Simulation summary

At the HSE06+D3 level, Ca4GdO(BO3)3 (space group Cm) shows a bulk elastic modulus of 112 GPa.
At the vdW-DF-cx level, NaCrSi2O6 pyroxene shows a bulk elastic modulus of 122 GPa. Measurements on it find a bulk modulus of 127.5 GPa (single crystal, single-crystal X-ray P-V data to 9.28 GPa).